We ran DFT (PBE) on TaPb2FeO6 (Fm-3m) (remark: doubtful) and found that its theoretical band-gap energy is 0.17 eV.
When Zn2NiPd (P4/mmm) (-0.8% uniaxial deformation along [110]) is calculated with DFT (PBE), the mean atomic volume is 13.3 A^3/atom.
We ran SevenNet-l3i5 (machine-learned potential) on PtCdCl6 (R-3) and found that its B0 is 29 GPa.
When ordered PtSi0.25Ge0.75 (R3) is calculated with DFT (PBE), the formation energy from the elements is -0.37 eV atom⁻¹.
We ran DFT-LDA on ordered In0.25Ga0.75Se (P3m1) (remark: doubtful: it includes the strain energy of another functional's geometry) and found that its formation energy from the elements is -0.53 eV atom⁻¹.
We ran PET-OMat-S (machine-learned potential) on Al2Cu2SbPCl2 (C2) (+1.6% biaxial strain in (100), no Poisson relaxation) and found that its E(ε) − E(0) is 3.958 meV per atom and its mean in-plane stress (negative in compression) is 1.492 GPa.
We ran SevenNet-0 (machine-learned potential) on AlBNSb (P3m1) and found that its elastic stiffness c44 is 32.20 GPa and its ν_VRH is 0.313.
When MnFe3 (Pm-3m) is calculated with MACE-MPA-0 (machine-learned potential), the G_VRH is 95.92 GPa, the VRH Young's modulus is 219.7 GPa, the elastic stiffness c11 is 177.6 GPa, the elastic stiffness c12 is 65.94 GPa, the elastic stiffness c44 is 137.8 GPa and the ν_VRH is 0.145.
We ran DFT (PBE) on Ag2Au2PdSb (P-4m2) (shear strain of +3% between the [110] and [001] directions) and found that its electronic density of states near the Fermi level (within about 0.2 eV) is 0.410 states/eV per atom.
When AlMo4Mg (C2/m) (+2.4% (001) biaxial strain) is calculated with r2SCAN meta-GGA, the mean atomic volume is 16.6 A^3/atom.
We ran SevenNet-0 (machine-learned potential) on NiVLi2S4 (C2/m) and found that its mean atomic volume is 15.3 A^3/atom.
When a 2D sheet of cadmium(II) chloride is calculated with DFT-LDA, the minimum optical phonon frequency ω_min at the Γ point (imaginary modes negative) is 132.0 1/cm.
When Al4ZnCdO8 (F-43m) (at 20 GPa) is calculated with PET-MAD-S 1.6 (machine-learned potential), the mean atomic volume is 9.1 A^3/atom.
We ran DFT (PBE) on RhPd2 (C2/m) (-2.25% uniaxial strain along [100], other dimensions held) and found that its nearest-neighbor distance averaged over all atoms is 2.686 Å, its minimum distance from Rh to its nearest neighbors is 2.649 Å and its maximum first-shell Rh–neighbour separation r_max is 2.777 Å.
We ran r2SCAN meta-GGA on Ge2N2O (Cmc21) (-0.5% uniaxial deformation along [001]) and found that its theoretical band-gap energy is 3.36 eV.
When NiTlO2F2 (P21/m) is calculated with r2SCAN meta-GGA, the magnetization M is 0.17 Bohr magnetons per atom.
We ran DFT (PBEsol) on ordered Ga0.5In1.5O3 (Pm) (+3% [100] uniaxial strain, lateral dimensions fixed) (remark: doubtful) and found that its hole conductivity effective mass (directional harmonic mean) is 1.941 m_0.
We ran DFT (PBEsol) on antifluorite dimagnesium stannide (Fm-3m) and found that its unit-cell edge length a is 6.742 Å, its density ρ is 3.627 g/cm^3 and its nearest-neighbor distance averaged over all atoms is 2.919 Å. Experimentally, Mg2Sn (Fm-3m) has a = 6.76 Å (cF12) and a density of 3.53 g/cm³ (antifluorite).
We ran HSE06 hybrid DFT on AlBN2 (Cm) and found that its theoretical band-gap energy is 3.68 eV.
When SnSiGe2O8 (C2/m) (C2/m order with 33% unlike pairs) is calculated with DFT (PBE), the hole conductivity effective mass (directional harmonic mean) is 1.442 m_0 and the ΔE relative to the P-1 configuration is 22.78 meV per atom.
When LiSbS2 (Pmmm) (at 2 GPa) is calculated with revTPSS, the electronic density of states near the Fermi level (within about 0.2 eV) is 0.324 states/eV per atom and the mean carrier speed at the Fermi energy is 5.469 10⁵ m/s.
We ran vdW-DF-cx on L12 PtFe3 (Pm-3m) and found that its electronic density of states near the Fermi level (within about 0.2 eV) is 1.149 states/eV per atom, its mean carrier speed at the Fermi energy is 3.179 10⁵ m/s, its spin polarization near the Fermi level is -39.48 %, its G_VRH is 44.82 GPa, its VRH Young's modulus is 123.8 GPa and its elastic stiffness c11 is 190.8 GPa.
We ran PET-OMat-S (machine-learned potential) on Al3YSc2N6 (C2/m) and found that its formation energy from the elements is -1.30 eV atom⁻¹.
When WCrCN (R3m) is calculated with DFT (PBE), the density ρ is 11.03 g/cm^3, the nearest-neighbor distance averaged over all atoms is 2.036 Å, the unit-cell edge length a is 3.044 Å, the unit-cell parameter c is 14.74 Å and the mean bond length between the W site and its 6 nearest neighbours is 2.164 Å.
We ran DFT (PBEsol) on CuIn4AuSn4 (C2) (+1.5% biaxial strain in the (001) plane, other dimensions held) and found that its nearest-neighbor distance averaged over all atoms is 2.772 Å, its minimum distance from Au to its nearest neighbors is 2.829 Å and its maximum first-shell Au–neighbour separation r_max is 2.923 Å.
When fcc cobalt metal is calculated with DFT-LDA, the Debye temperature derived from elastic moduli is 558.2 K. As measured, it has a Debye temperature of 410 K (cubic).
We ran MACE-MPA-0+D3(BJ) (machine-learned potential) on TiSi3O8 (Immm) and found that its mean atomic volume is 8.5 A^3/atom.
We ran MACE-MPA-0 (machine-learned potential) on NiPtGe (Amm2) (remark: without LO-TO splitting) and found that its highest Γ-point phonon frequency is 262 1/cm.
When SnSiO4 (Pmn21) (+0.75% biaxial strain in the (100) plane) is calculated with DFT (PBEsol), the E(ε) − E(0) is 1.155 meV per atom and the mean in-plane stress (negative in compression) is 2.945 GPa.
We ran PBE+D3(BJ) on MoTe4Br (P-1) (at 2 GPa) (remark: doubtful) and found that its conduction-band effective mass is 0.28 m_0.
When magnesium sulphide (P63mc) is calculated with PET-OMat-S (machine-learned potential), the mean atomic volume is 23.1 A^3/atom. In experiments on MgS (Fm-3m), the volume is 17.61 Å³/atom (diffraction).
We ran WC on FePtPdNi (Pmmm) (+1.5% biaxial strain in the (010) plane) and found that its electronic density of states near the Fermi level (within about 0.2 eV) is 0.877 states/eV per atom, its mean carrier speed at the Fermi energy is 3.230 10⁵ m/s, its spin polarization near the Fermi level is -54.91 %, its maximum site-projected spin moment is 3.087 μ_B, its E(ε) − E(0) is 4.665 meV per atom and its mean in-plane stress (negative in compression) is 3.728 GPa.